When orthorhombic InAl4SbAs4 [Imm2] ((001) biaxial strain, ε = +1.5%) is calculated with sX-LDA, the computed E_g is 1.22 eV. When triclinic Ca2AsP7 [P1] is calculated with r²SCAN, the wavenumber of the lowest-lying optical phonon at the Brillouin zone centre (negative if imaginary) is 77.42 cm⁻¹. When InTe [Fm-3m] is calculated with MS1, the D(E) averaged from about 0.2 eV below to about 0.2 eV above E_F is 0.455 states/eV per atom and the mean Fermi velocity ⟨v_F⟩ is 10.24 10⁵ m/s. We ran HSE06 on trigonal NiCuAl2 [P3m1] and found that its K_0 is 113 GPa. When tetragonal Ta5Co [P4/mmm] is calculated with PBEsol+DMFT, the largest lasting magnetic moment of any d shell in the paramagnetic regime is 0.297 μB, the largest instantaneous d-shell magnetic moment is 1.519 μB and the QP mass enhancement is 1.116. When hexagonal Cs4Na2PAs [P-6m2] is calculated with r²SCAN, the unit-cell edge length a is 5.360 angstrom, the lattice constant c is 12.82 angstrom, the ρ is 3.558 g/cm³ and the avg. NN distance r_NN is 3.385 angstrom. We ran HSE12s+SOC on monoclinic Ba2MgIn3 [Cm] and found that its computed E_g is 0.00 eV. We ran r2SCAN+SOC on B2 RuAl ((110) biaxial strain, ε = +1.5%) and found that its D(E) averaged from about 0.2 eV below to about 0.2 eV above E_F is 0.768 states/eV per atom and its mean Fermi velocity ⟨v_F⟩ is 5.617 10⁵ m/s. When trigonal Th2N2Se [P-3m1] is calculated with r²SCAN, the wavenumber of the lowest-lying optical phonon at the Brillouin zone centre (negative if imaginary) is 97.69 cm⁻¹, the mean electronic dielectric constant ε_∞ is 7.386 and the n_∞ (orientational average) is 2.718. We ran PBEsol on tetragonal SrAg2S2 [I4_1/amd] (uniaxial strain ε = -2% along [110]) and found that its total energy per atom referenced to zero strain is 0.991 meV per atom and its uniaxial stress (tension positive) is -0.694 GPa. We ran PBEsol on trigonal LiSrZnF6 [P312] ((0001) biaxial strain, ε_∥ = +1.5%, ε_⊥ = 0) (remark: without LO-TO splitting) and found that its maximum zone-center phonon frequency (no LO-TO splitting) is 439 cm⁻¹. We ran HSE06 on tetragonal Ga3In2Bi5 [I-4m2] ((100) biaxial strain, ε = +1.6%) and found that its atomic volume is 35.3 A^3/atom. We ran PET-OMat-S (machine-learned potential) on cubic ZnRh2 [Fd-3m] and found that its K_0 is 167 GPa. We ran r²SCAN on cubic Zn6In2N [Fm-3m] (remark: doubtful: the k-mesh, or the interpolation on it, may be too coarse) and found that its D(E) averaged from about 0.2 eV below to about 0.2 eV above E_F is 0.227 states/eV per atom. As measured, unstrained Ag (Fm-3m) has a band gap of 0 eV (a metal, no gap). We ran optB88-vdW on 4H-Ag ((0001) biaxial strain, ε_∥ = +2%, ε_⊥ = 0) and found that its computed E_g is 0.00 eV. We ran r²SCAN on Ta2Al [Cmcm] and found that its D(E) averaged from about 0.2 eV below to about 0.2 eV above E_F is 0.593 states/eV per atom, its polarization-averaged intraband plasma energy is 4.066 eV and its (ρλ)_avg over directions is 13.82 10⁻¹⁶ Ω m². When NiCN2 [R-3m] (-3% biaxial strain in the (0001) plane) is calculated with r2SCAN+rVV10, the magnetic moment is 0.00 Bohr magnetons per atom. We ran PBEsol on rhombohedral CdIn2HfO6 [R3] and found that its direction-averaged hole mass m_h (harmonic mean) is 1.445 m_0, its G_VRH is 53.56 GPa, its Hill-averaged Young's modulus is 144.6 GPa, its c11 is 269.2 GPa and its c12 is 152.8 GPa. We ran HSE06 on tetragonal RhCu2In [P4/mmm] and found that its Debye temperature from elastic wave velocities is 342.8 K. When tetragonal SrMnCuP2 [I-4m2] is calculated with PET-OMat-S (machine-learned potential) (remark: not the ground state; without LO-TO splitting), the maximum zone-center phonon frequency (no LO-TO splitting) is 291 cm⁻¹. When rhombohedral Mg2Cd5STe6 [R3m] ((0001) biaxial strain, ε = +1.2%) is calculated with B3LYP+SOC, the atomic volume is 35.3 A^3/atom. When monoclinic CsRb2TlCl4 [P2/m] is calculated with PBEsol (remark: doubtful), the direction-averaged hole mass m_h (harmonic mean) is 2.075 m_0. When orthorhombic Al3GaC2O2 [Fmm2] is calculated with HSE06, the ρ is 3.770 g/cm³, the avg. NN distance r_NN is 1.915 angstrom, the unit-cell edge length a is 6.561 angstrom, the cell parameter along the b axis is 6.624 angstrom, the lattice constant c is 8.379 angstrom and the avg. distance from Al to its 4 NNs is 1.927 angstrom. We ran MACE-MPA-0 (machine-learned potential) on tetragonal CuAl3N2S2 [P-4m2] and found that its atomic volume is 14.3 A^3/atom. When rhombohedral MgLu2RhO6 [R-3] is calculated with r²SCAN, the magnetic moment is 0.10 Bohr magnetons per atom. When monoclinic Ga3AlPSb3 [Cm] ((010) biaxial strain, ε_∥ = +2%, ε_⊥ = 0) is calculated with HSE06, the computed E_g is 0.54 eV. When Cs3Li2I5 [Imm2] is calculated with AM05 (remark: doubtful: it relaxed to a cell whose proportions differ from the given one's by over 8%), the E_form is -1.64 eV/atom. We ran HSE06 on monoclinic Hg3HfTi2N6 [C2/m] and found that its ρ is 9.762 g/cm³, its unit-cell edge length a is 5.552 angstrom, its cell parameter along the b axis is 9.617 angstrom, its lattice constant c is 6.389 angstrom, its cell angle beta (conventional cell) is 106.8 degrees and its ⟨d⟩ from the Hg site to its 6 NNs is 2.800 angstrom. We ran PBEsol+DMFT on monoclinic Sc2CrMn2Fe [C2/m] and found that its computed E_g is 0.00 eV. When trigonal Mn2NiPt9 [P-3m1] is calculated with PBEsol+DMFT, the largest lasting magnetic moment of any d shell in the paramagnetic regime is 3.894 μB and the largest instantaneous d-shell magnetic moment is 4.010 μB. When HfSnO4 [I41/amd] is calculated with WC (remark: doubtful: it includes the strain energy of another functional's geometry), the E_form is -2.40 eV/atom. When monoclinic K2SCl6 [C2/m] is calculated with HSE06, the computed minimum direct band gap is 3.142 eV.